Calculated properties

r²SCAN predicts that BaAg2Ge2 [No. 139] (remark: without LO-TO splitting) has a highest Γ-point phonon frequency of 191 cm-1.
GGA-PBEsol gives Ta2VCo3 [No. 166] a mean density of states in a window of roughly ±0.4 eV centred on EF of 1.083 states/eV per atom, an isotropic shear modulus μ (Hill approximation) of 127.6 GPa, an aggregate Young's modulus Y (VRH) of 329.1 GPa, an elastic stiffness constant C11 of 456.8 GPa, an elastic stiffness constant C12 of 138.5 GPa and an elastic stiffness constant C13 of 175.9 GPa.
DFT-LDA gives TiAgZn2 [No. 225] an E_f of -0.15 eV atom⁻¹.
EAM (force field) predicts that Mo6PtAg [No. 200] has a lowest zone-center optical phonon frequency (negative if imaginary) of 100.1 cm-1.
PBE0 predicts that Mg3SOSe [No. 9] has an average volume per atom of 19.3 Å3/atom.
DFT-LDA predicts that AlGeO3 [P-31m] has a hole eff. mass (directional harmonic avg.) of 0.704 m0.
HSE predicts that chalcopyrite CdSnP2 (+2.25% shear strain between [001] and [100]) has an average nearest-neighbor distance ⟨dNN⟩ of 2.530 Å, a min. Cd–1NN distance of 2.576 Å and a longest Cd–neighbour distance in the first coordination sphere of 2.587 Å.
optPBE-vdW predicts that LuPd2Sn [Fm-3m] has a lowest zone-center optical phonon frequency (negative if imaginary) of 75.55 cm-1.
HISS predicts that face-centered cubic Pt (+2% uniaxial strain along [001]) has an average volume per atom of 15.0 Å3/atom. As measured, unstrained Pt (Fm-3m) has a volume of 15.08 Å³/atom (diffraction).
r²SCAN predicts that K5CuO2Te [No. 123] has an E_f of -1.24 eV atom⁻¹.
HSE gives smithsonite (ZnCO3) [No. 167] (-3% biaxial strain in the (11-20) plane, other dimensions held) a calculated Eg^dir of 6.872 eV.
optB88-vdW predicts that 4Hb-TaS2 [No. 194] (-0.5% biaxial strain in the (0001) plane) has a mean density of states in a window of roughly ±0.4 eV centred on EF of 0.543 states/eV per atom, an energy relative to the unstrained structure of 0.681 meV/atom and an average in-plane normal stress (+ tensile, − compressive) of -1.174 GPa.
rVV10 predicts that TiSeTe [No. 164] (on the lattice of HfSeTe) (remark: without LO-TO splitting) has a highest Γ-point phonon frequency of 237 cm-1.
r²SCAN gives Zr3Se3S2Te [P1] (remark: doubtful) an electron effective mass of 0.53 m0.
GGA-PBEsol predicts that Cd3HgZn2Te6 [Cm] (+3% biaxial strain in the (100) plane) has an energy relative to the unstrained structure of 7.895 meV/atom and an average in-plane normal stress (+ tensile, − compressive) of 1.285 GPa.
BLYP predicts that w-BN [P63mc] has a calculated Eg^dir of 8.345 eV. Experimentally, BN (hexagonal layered, P63/mmc) has a smallest direct gap of 6.36 eV (film, 300 K, photocurrent excitation spectroscopy).
r²SCAN gives Fe3PdP [Pm-3m] a mean density of states in a window of roughly ±0.2 eV centred on EF of 1.155 states/eV per atom, a spin polarisation near the Fermi level of -71.74 % and a highest spin magnetic moment among all atomic sites of 2.809 μB.
r2SCAN+D3(BJ) gives NaLiCuPS4 [I-4] (-0.8% biaxial strain in the (001) plane) a lowest zone-center optical phonon frequency (negative if imaginary) of 71.66 cm-1, an average high-frequency dielectric constant of 5.134, a long-wavelength index of refraction (isotropic average) of 2.266 and a double refraction (ne − no) of 0.010.
GGA-PBEsol gives Hf8Pd [No. 139] (remark: without LO-TO splitting) a highest Γ-point phonon frequency of 147 cm-1.
rSCAN predicts that GaAl2P2As [No. 119] (+4.5% uniaxial strain along [110]) has an average volume per atom of 21.6 Å3/atom.
WC predicts that Mg3BN3 [P4/mmm] (started as Pmmm) has an E_f of -1.05 eV atom⁻¹.
GGA-PBEsol gives Hg4SiGe3Te4 [No. 156] (-2.25% biaxial strain in the (0001) plane) (remark: without LO-TO splitting) a highest Γ-point phonon frequency of 238 cm-1.
HSE06+D3(BJ) gives InSbS3 [No. 36] an electron effective mass of 0.30 m0.
TASK gives CaAl2Te4 [No. 97] an electron effective mass of 0.33 m0.
r²SCAN predicts that MoSiGe [No. 153] (at 3 GPa) has a lowest zone-center optical phonon frequency (negative if imaginary) of 156.1 cm-1.
mBEEF gives VPd2Zn [P4/mmm] an E_f of -0.44 eV atom⁻¹.
GGA-PBEsol gives MgRuNi2C [No. 123] an E_f of -0.14 eV atom⁻¹.
GGA-PBEsol predicts that Ti3AuZn2 [No. 99] has an average volume per atom of 15.5 Å3/atom.
MACE-MPA-0 (machine-learned potential) predicts that Sc3SiC [Pm-3m] has a lowest zone-center optical phonon frequency (negative if imaginary) of 136.6 cm-1.
r2SCAN+D3(BJ)-ATM gives Ag2HgI4 [P-42m] an E_f of -0.51 eV atom⁻¹.
r²SCAN gives ordered Sc0.75Ga0.25N [No. 139] (at 10 GPa) a relative change in volume ΔV/V0 of -4.235 %.
HSE predicts that MnPbAl2 [No. 139] (on the lattice of MnGaAl2) (remark: doubtful; without LO-TO splitting) has a highest Γ-point phonon frequency of 318 cm-1.